BaSi2 (space group P6/mmm) (at 2 GPa) was studied in PBEsol, where its cell volume per atom equals 23 Å3/atom. In experiments on BaSi2 (P6/mmm) at ambient pressure, the volume is 26.87 Å³/atom (diffraction).
Hf2TiS6 (space group C2/m) (-2% biaxial strain in the (001) plane) was studied in PBE+D3(BJ), where its cell volume per atom equals 20 Å3/atom.
WMo3Se8 (space group P-6m2) (+1% uniaxial strain along [1-100]) was studied in PBE+D3(BJ), where its cell volume per atom equals 20 Å3/atom.
IrGe (space group Pnma) (+0.5% biaxial strain in the (001) plane) was studied in TPSS, where its cell volume per atom equals 16 Å3/atom. When unstrained IrGe (Pnma) is measured, the volume is 15.37 Å³/atom (diffraction).